Compound  Symmetry  Case  Method  Remark  Result  lab value
SnGeSiN4  Pm  -  PET-OMAD-S+D3(BJ) (machine-learned potential)  -  V/N 12 Å^3/atom  -
scandium indium oxide (ScInO3)  R3c, No. 161  under biaxial strain of -1.2% in the (0001) plane  mBJ  -  calculated bandgap 4.9 eV  -
CaH12O6I2  P321, No. 150  in the CaH12O6Br2 lattice  LDA  doubtful  direction-averaged hole mass m_h (harmonic mean) 0.747 m_0  -
LuCoGa5  P4/mmm  -1% uniaxial strain along [001]  PBE  -  V/N 17 Å^3/atom  -
gallium aluminum arsenide (GaAl5As6)  Cm, No. 8  uniaxial [100] strain of +1%  GFN1-xTB (tight binding)  -  V/N 22 Å^3/atom  -
Cs2Cd3As2Se  P6/mmm, No. 191  -  PBE  -  formation enthalpy 0.0 eV/atom  -
Cu2BrI  Pmc2_1, No. 26  -  PBE  -  min. optical phonon freq. at Γ (imag. as negative) 32.61 cm⁻¹  -
B3 AlP  -  uniaxial [001] strain of +1.5%  GFN1-xTB (tight binding)  -  V/N 22 Å^3/atom  -
α-BiI  -  initial space group C2/m, form 2  HSE06@PBE  -  calculated minimum direct band gap 0.920 eV  band gap = 0.17 eV (roughly, a direct gap, at 80 K, by angle-resolved photoemission, on a single crystal)
NiCuIn4 intermetallic  I422, No. 97  -  PBE  doubtful: the k-mesh, or the interpolation on it, may be too coarse  density of states within about 0.2 eV of the Fermi energy 0.439 states/eV per atom  -
Sn2Ge2SSe3  Pm, No. 6  -  rev-vdW-DF2  -  a-axis length 4.423 Å; b-axis lattice constant 3.986 Å; cell parameter along the c axis 11.21 Å; ρ 5.478 g/cm^3; mean nearest-neighbor separation 2.641 Å; conventional unit cell angle β 90.26 °  -
lanthanum iron scandium oxide (La2FeScO6)  R-3, No. 148  uniaxial [0001] strain of +3%  WC  -  calculated bandgap 0.4 eV  -
GeSi2  P-3m1, No. 164  under biaxial strain of +2.4% in the (0001) plane  PBE0  -  calculated bandgap 1.8 eV  -
Cd5Al3  Amm2  -0.5% biaxial strain in the (001) plane  PET-OMat-S (machine-learned potential)  doubtful  energy difference ΔE with respect to the unstrained lattice 0.328 meV/atom; mean in-plane stress σ_∥ (positive = tensile) -0.469 GPa  -
TaNb2Ru3 intermetallic  P4/mmm, No. 123  (100) in-plane biaxial strain of -3.6%, no out-of-plane cell relaxation  PW91  -  density of states within about 0.2 eV of the Fermi energy 1.004 states/eV per atom  -
Hf3SSe5  R3  +1% biaxial strain in the (0001) plane, other dimensions held  rev-vdW-DF2  -  direction-averaged hole mass m_h (harmonic mean) 0.520 m_0; energy difference ΔE with respect to the unstrained lattice 2.033 meV/atom; mean in-plane stress σ_∥ (positive = tensile) 1.394 GPa  -
HfOS  P2_13, No. 198  -  PBEsol  -  calculated bandgap 2.7 eV  -
cadmium zinc selenide (Cd3ZnSe4)  P-43m, No. 215  -  PBE  doubtful  static ε_r 13  -
rubidium titanium vanadium oxide (RbTiV2O7)  P2/c, No. 13  -  r2SCAN  -  total magnetic moment per atom 0.1 μB/atom  -
indium gallium selenide (InGaSe3)  C2/m, No. 12  -  PBEsol  -  V/N 24 Å^3/atom  -
Mo2CuAl intermetallic  P4/mmm, No. 123  -  r2SCAN  -  V/N 14 Å^3/atom  -
Co2IrAl intermetallic  Immm, No. 71  -  PBE  -  total magnetic moment per atom 0.9 μB/atom  -
Sn2PtSSe5  -  two-dimensional crystal  PBE  doubtful  EA 4.6 eV  -
indium selenide (InSe)  -  two-dimensional crystal  PW91  -  direction-averaged hole mass m_h (harmonic mean) 3.684 m_0  -
InGa3Al2N6  P3m1  -1.2% biaxial strain in the (0001) plane  PET-MAD-S 1.6 (machine-learned potential)  -  V/N 12 Å^3/atom  -
lithium iron palladium oxide (Li3Fe3PdO8)  R-3m, No. 166  under biaxial strain of +1.6% in the (0001) plane  r2SCAN  -  V/N 10 Å^3/atom  -
Cd3Zn3Se2Te4  P3m1  -  PET-MAD-S 1.6 (machine-learned potential)  -  min. optical phonon freq. at Γ (imag. as negative) 19.02 cm⁻¹  -
InGaBi2 intermetallic  R3m, No. 160  -  PBEsol  -  V/N 35 Å^3/atom  -
ZnSiN2  R3m, No. 160  in the ZnGeN2 lattice  PBEsol  -  calculated minimum direct band gap 0.167 eV  -
BeCdNCl  P3m1, No. 156  at a pressure of 10 GPa  HSE06@PBE  -  calculated minimum direct band gap 1.635 eV  -
Ge2C3  R3m, No. 160  (0001) in-plane biaxial strain of -2.25%, no out-of-plane cell relaxation  LDA  -  density of states within about 0.2 eV of the Fermi energy 0.120 states/eV per atom  -
tin cadmium fluoride (SnCd2F6)  I4/mmm, No. 139  -  r2SCAN0  -  calculated bandgap 3.9 eV  -